HSE06 hybrid DFT predicts that Ti3TaAl4 (C2/m) has a formation enthalpy of -0.42 eV/atom.
PET-OMat-S (machine-learned potential) gives Ga3AlN3P (P3m1) (remark: without LO-TO splitting) a highest-frequency Γ mode without LO–TO splitting of 707 cm-1.
r2SCAN meta-GGA gives GeSi2 (I-4m2) (-2.4% uniaxial strain along [001]) a theoretical band-gap energy of 0.40 eV.
WC predicts that CaLaNb2O6 (R32) (remark: doubtful: it includes the strain energy of another functional's geometry) has a formation enthalpy of -2.89 eV/atom.
r2SCAN-L gives ordered Mg0.5Zn0.5S0.25Te0.75 (Pmm2) an effective mass of electrons of 0.20 m_e.
DFT-LDA gives V6CuNi (Pm-3) an electronic density of states near the Fermi level (within about 0.2 eV) of 1.514 states/eV per atom.
r2SCAN meta-GGA predicts that SnSi2 (C2/m) has a theoretical band-gap energy of 0.44 eV.
r2SCAN+rVV10 predicts that TiTe2 (R3m) has a cell volume per atom of 27.9 Å³/atom. As measured, TiTe2 (P-3m1) has a volume of 26.76 Å³/atom (diffraction).
PBEsol+D3(BJ) predicts that SrB2C2 (I4/mcm) has a theoretical band-gap energy of 0.24 eV.
r2SCAN meta-GGA gives half-Heusler YNiSb a cell volume per atom of 21.1 Å³/atom. In the lab, it shows a volume of 20.96 Å³/atom (diffraction).
HSE06 hybrid DFT gives Ta3MoCo2 (Fmm2) a theoretical band-gap energy of 0.00 eV.
SevenNet-l3i5 (machine-learned potential) predicts that V4C2PS (P-6m2) has a Hill-averaged shear modulus GH of 71.05 GPa, a VRH Young's modulus of 187.5 GPa, a c11 of 229.0 GPa, a c12 of 109.2 GPa, a c13 of 160.3 GPa and a c33 of 276.4 GPa.